Simulation summary

With r2SCAN, we obtain for FeN₄ (space group P1̄, no. 2) (-1% (001) biaxial strain) a V/N of 7 Å3/atom. Calculations on CaIn₂Mg (space group Fm3̄m, no. 225) with PBEsol yield a V/N of 25 Å3/atom. With r2SCAN, we obtain for WPt2 (space group Immm) (+3% biaxial strain in the (001) plane) a V/N of 16 Å3/atom. With TPSS, we obtain for GaInScZr (space group P4mm, no. 99) a V/N of 20 Å3/atom. Calculations on Cs2NiF5 (space group P4/mmm) (-1.2% uniaxial strain along [001]) with r2SCAN+rVV10 yield a V/N of 20 Å3/atom. Calculations on ScSb3Se2Te4 (space group Pm) with r2SCAN+D3(BJ) yield a V/N of 31 Å3/atom. Calculations on N₂SeZr₂ (space group P6₃/mmc, no. 194) (P = 12 GPa) with LDA yield a V/N of 14 Å3/atom. Calculations on AlCo₂Ta (space group P4/mmm, no. 123) with AM05 yield a V/N of 12 Å3/atom. With HSE06, we obtain for HgS₃Zn₂ (space group P6₃mc, no. 186) a V/N of 22 Å3/atom. In experiments on ClIn (P213), the volume is 29.56 Å³/atom (diffraction). Calculations on ClIn (space group Cmcm, no. 63) with r2SCAN+rVV10 yield a V/N of 28 Å3/atom. With LDA, we obtain for Al₂As₂GaP (space group P3m1, no. 156) (P = 4 GPa) a V/N of 21 Å3/atom. Calculations on Cu₂HgSe₂Te₂Zr (space group Fmm2, no. 42) with PBEsol yield a V/N of 26 Å3/atom.